Computed values

| Formula | Space group | Functional | Bulk modulus K [GPa] | experimental value |
|---|---|---|---|---|
| Co3AlSi5 | C2/c | r2SCAN | 181 | - |
| GeO2 | C2/m, monoclinic | r2SCAN | 84 | GeO2 (P42/mnm): bulk modulus 259 GPa (single crystal, ultrasonics) |